DFT results

We ran r²SCAN on a (20-21)-oriented surface of Hf<sub>10</sub>Ga<sub>7</sub> [P-31m, trigonal] and found that its work function is 3.94 eV. We ran r2SCAN+rVV10 on the (001) surface of La5ON4 [I4/m] and found that its surface energy is 0.89 J/m². When Os3IrSi4 [R3] is calculated with r²SCAN (remark: the magnetic order is undecided), the largest atomic moment is 0.20 μB, the magnetisation is 0.09 T, the size of the spin polarisation at Fermi level is 32 % and the lead of parallel spins over the best other order is 3 meV per magnetic atom. When CuGaI<sub>4</sub> [I-4, tetragonal] is calculated with r²SCAN, the volume is 37.9 Å³ per atom. In experiments on it, the volume is 35.91 Å³/atom (diffraction). We ran the study of a defect in DD-RSH-CAM (with r2SCAN+rVV10's lattice and size correction) on interstitial H in AsO2 [C2/c] and found that its interstitial hydrogen's donor level below the conduction-band bottom, by DD-RSH-CAM is 0.87 eV, its defect's acceptor level by DD-RSH-CAM, above the valence-band top is 3.43 eV, its defect's deepest level by DD-RSH-CAM, from the nearer band edge is 0.87 eV and its formation energy of interstitial H⁺ at the valence-band top, from H2 gas, by DD-RSH-CAM is -2.42 eV. We ran HSE on Cr<sub>2</sub>(TeO<sub>3</sub>)<sub>3</sub> [P-3c1, trigonal] and found that its calculated band gap is 3.52 eV. We ran r²SCAN on Hf<sub>2</sub>BN [Cmcm, orthorhombic] and found that its elongation of the equilibrium shape is 1.01, its flatness of the equilibrium shape is 1.18, its share of the equilibrium shape on its main form of face is 53 %, its mean surface energy of the equilibrium shape is 2.04 J/m², its formation energy of a 5 nm particle is -1.128 eV per atom and its sphericity of the equilibrium shape is 0.87. When BaPbSb2(PO4)4(P2O7) [P3] is calculated with HSE, the calculated band gap is 2.16 eV.